First-principles data

formula & symmetry & system & theory & remark & result & measured \\
\hline
rock salt HfC & - & - & LDA & - & density of states within about 0.2 eV of the Fermi level 0.143 states/eV per atom & - \\
V4Pd2AlBi & Cm & - & GGA-PBEsol & - & volume 15.0 Å³ per atom & - \\
ordered Si0.5Ge0.5 & P-6m2 & - & GGA-PBE & - & bulk modulus 74 GPa & - \\
Zn2HgS3 & P3m1 & - & MACE-MPA-0 (machine-learned potential) & - & bulk modulus 60 GPa & - \\
ilmenite-type ZnSiO3 & R-3 & - & vdW-DF2 & - & calculated smallest direct gap 4.347 eV & - \\
ordered TlCl0.5I0.5 & Amm2 & -2.4% isotropic strain within the (001) plane & HSE06@PBE & - & calculated band gap 2.02 eV & - \\
Ge3Br2I4 & P-3m1 & - & HSE06@PBE & - & calculated band gap 1.82 eV & - \\
Zn2SnGeO6 & C2/m & uniaxial strain ε = +1% along [001] & rigid-ion Morse (force field) & - & volume 11.6 Å³ per atom & - \\
YGa2InN4 & I-4m2 & - & rVV10 & doubtful: the gap is so narrow that the bands may be inverted & hole mass (harmonic mean over directions) 0.699 m_e & - \\
PbI2 & - & isolated sheet, strained -1% along both in-plane axes & GGA-PBE & - & lowest optical phonon at the zone centre (negative if imaginary) 55.05 cm⁻¹ & - \\
AsI3 & R-3 & - & r²SCAN+D3(BJ) & without LO-TO splitting & top optical phonon 206 cm⁻¹ & highest zone-centre phonon = 216 cm⁻¹ (solid-state vibrational spectra) \\
LaFeSi & P4/nmm & uniaxial strain ε = -1% along [110] & MACE-MPA-0 (machine-learned potential) & without LO-TO splitting & top optical phonon 348 cm⁻¹ & - \\
HfVS4 & I-4m2 & under 5 GPa pressure & WC & - & density of states within about 0.2 eV of the Fermi level 0.477 states/eV per atom; spin polarisation near the Fermi level 22.78 %; largest spin moment on one atom 0.467 μB & - \\
AgAuGa2O4 & P-6m2 & - & revPBE & doubtful: it includes the strain energy of another functional's geometry & energy of formation -1.05 eV per atom & - \\
ordered SnSe0.75S0.25 & Pm-3m & - & GW (G0W0@PBEsol) & doubtful: the gap is so narrow that the bands may be crossed or inverted & calculated band gap 0.07 eV & SnSe0.75S0.25 (alloy, Pnma): band gap = 0.99 eV (77 K) \\
AlInO3 & R-3c & lattice fixed to that of ScInO3 & HSE & - & calculated band gap 2.57 eV & - \\